In experiments on LaH2 (Fm-3m), the plasma energy is 3.88 eV (film, ellipsometry). When fluorite-type lanthanum dihydride is calculated with r2SCAN, the density of states within about 0.2 eV of the Fermi level is 0.304 states/eV per atom, the mean Fermi velocity is 5.342 10⁵ m/s, the Drude plasma energy (mean over directions) is 3.970 eV and the resistivity times mean free path, ρλ (mean over directions) is 17.36 10⁻¹⁶ Ω m².
When Lu in P63/mmc is calculated with LDA, the density of states within about 0.2 eV of the Fermi level is 1.649 states/eV per atom and the mean Fermi velocity is 3.016 10⁵ m/s.
We ran PBE on antiperovskite CdCNi₃ and found that its density of states within about 0.2 eV of the Fermi level is 0.834 states/eV per atom.
We ran LDA on rock-salt lanthanum antimonide (remark: doubtful) and found that its density of states within about 0.2 eV of the Fermi level is 0.151 states/eV per atom.
We ran r²SCAN+SOC on α-tin in Fd3̄m and found that its density of states within about 0.2 eV of the Fermi level is 0.039 states/eV per atom.
We ran r2SCAN on NbWSi₄ in P4/mmm and found that its density of states within about 0.2 eV of the Fermi level is 0.219 states/eV per atom, its shear modulus (Hill average) is 175.4 GPa, its Young's modulus (Hill average) is 409.7 GPa, its elastic constant C11 is 344.0 GPa, its elastic constant C12 is 137.0 GPa and its elastic constant C13 is 102.7 GPa.
We ran PW91 on AlB2-type titanium diboride in P6/mmm and found that its density of states within about 0.2 eV of the Fermi level is 0.137 states/eV per atom.
When NbZr₂TiN₄ in P4/mmm is calculated with r2SCAN, the density of states within about 0.2 eV of the Fermi level is 0.412 states/eV per atom, the shear modulus (Hill average) is 163.5 GPa, the Young's modulus (Hill average) is 411.0 GPa, the elastic constant C11 is 570.6 GPa, the elastic constant C12 is 141.2 GPa and the elastic constant C13 is 137.1 GPa.
When BaCd₂Sb₂ in P3̄m1 is calculated with LDA (remark: doubtful), the density of states within about 0.2 eV of the Fermi level is 0.036 states/eV per atom.
When VAl3 in I4/mmm (on the lattice of TaAl3) is calculated with r2SCAN, the density of states within about 0.2 eV of the Fermi level is 0.175 states/eV per atom and the mean Fermi velocity is 2.188 10⁵ m/s.
We ran revPBE on Nb3Sb in Pm-3n (at 3 GPa) (remark: doubtful) and found that its density of states within about 0.2 eV of the Fermi level is 0.465 states/eV per atom.
When Pd₃Cu₃Sn₂ in P6̄m2 is calculated with r2SCAN, the density of states within about 0.2 eV of the Fermi level is 0.383 states/eV per atom, the shear modulus (Hill average) is 45.10 GPa, the Young's modulus (Hill average) is 122.4 GPa, the elastic constant C11 is 188.0 GPa, the elastic constant C12 is 113.3 GPa and the elastic constant C13 is 111.5 GPa.
When indium monotelluride-II (at 1.5 GPa) is calculated with LDA, the density of states within about 0.2 eV of the Fermi level is 0.425 states/eV per atom and the mean Fermi velocity is 10.86 10⁵ m/s.
When SrCdSi in P-6m2 is calculated with PBE, the density of states within about 0.2 eV of the Fermi level is 0.415 states/eV per atom, the mean Fermi velocity is 4.270 10⁵ m/s, the Drude plasma energy (mean over directions) is 2.833 eV, the Drude plasma energy (in the basal plane) is 3.052 eV, the Drude plasma energy (along c) is 2.333 eV and the resistivity times mean free path, ρλ (mean over directions) is 29.77 10⁻¹⁶ Ω m².
We ran PBE on Cu3Au-type ScPt₃ and found that its density of states within about 0.2 eV of the Fermi level is 0.694 states/eV per atom and its mean Fermi velocity is 3.802 10⁵ m/s.
When TaVC₂ in R3m is calculated with PBE, the density of states within about 0.2 eV of the Fermi level is 0.546 states/eV per atom, the mean Fermi velocity is 3.414 10⁵ m/s, the Drude plasma energy (mean over directions) is 4.197 eV, the Drude plasma energy (in the basal plane) is 4.396 eV, the Drude plasma energy (along c) is 3.768 eV and the resistivity times mean free path, ρλ (mean over directions) is 11.15 10⁻¹⁶ Ω m².